We ran PBEsol on tetragonal MgAuZn₂ (I4̄m2, No. 119) and found that its phonon-limited resistivity at 300 K is 7.9 μΩ cm.
We ran PBEsol on fluorite-type lutetium dihydride and found that its phonon-limited resistivity at 300 K is 11.5 μΩ cm. In experiments on LuH2 (Fm-3m), the resistivity is 9.3 μΩ cm (cubic fluorite, 295 K, four-probe resistivity).
When orthorhombic TiMo₃ (Cmcm, No. 63) is calculated with PBEsol, the phonon-limited resistivity at 300 K is 7.5 μΩ cm.
We ran r²SCAN on hexagonal Sc₃RhAl₃Sn₂ (P6̄2m, No. 189) and found that its phonon-limited resistivity at 300 K is 33.1 μΩ cm.